[DFT-PBE] Sc2Nb2AuAg (P-1, no. 2), P-1 ordering: average volume per atom = 19.6 Å^3/atom
[DFT (LDA)] half-Heusler ScNiSb (F-43m): calculated band-gap energy = 0.33 eV; vs experiment: band gap 0.38 eV (Arrhenius fit of resistivity)
[DFT-PBE] ordered In0.5Ga0.25Al0.25N (Pm, no. 6), +2% isotropic strain within the (010) plane: average volume per atom = 13.8 Å^3/atom
[GW (G0W0 from PBE)] NaCl-type AgCl, +1.5% uniaxial deformation along [110]: calculated minimum direct band gap = 4.410 eV; vs experiment: unstrained AgCl (Fm-3m): smallest direct gap 5.1 eV (roughly, at an unstated temperature, from the absorption edge)
[rev-vdW-DF2] WNbSe2Te2 (P3m1), +0.8% biaxial strain in the (0001) plane (remark: doubtful): density of electronic states g(E) within roughly 0.4 eV on either side of the Fermi level = 0.481 states/eV per atom
[WC] ordered Hg0.25Zn0.75S0.5Se0.5 (Amm2, no. 38): calculated minimum direct band gap = 0.822 eV
[MACE-MPA-0 (machine-learned potential)] zinc blende CdTe (F-43m, no. 216), +1.6% uniaxial deformation along [001] (remark: without LO-TO splitting): highest Γ-point phonon frequency = 125 cm⁻¹; vs experiment: unstrained CdTe (F-43m): highest zone-centre phonon 141 cm⁻¹ (Raman scattering)
[DFT (r2SCAN)] PtCoSi4 (P4/mmm, no. 123): calculated band-gap energy = 0.00 eV
[LAK] NbWS4 (P-6m2, no. 187), -1% isotropic strain within the (0001) plane: density of electronic states g(E) within roughly 0.2 eV on either side of the Fermi level = 0.407 states/eV per atom
[SCAN] ZrS2, nanosheet, uniaxial Δa/a_0 = +1.5% at fixed transverse dimensions, with a the shortest lattice vector: EA = 5.24 eV
[PET-MAD-S 1.6+D3(BJ) (machine-learned potential)] In3GaAl2N6 (P3m1, no. 156), -0.75% uniaxial deformation along [1-100]: strain energy E_s = 0.526 meV atom⁻¹, longitudinal stress in uniaxial tension (+) or compression (−) = -1.677 GPa
[DFT-PBEsol] Al5GaSb6 (P31m): formation energy = -0.10 eV/atom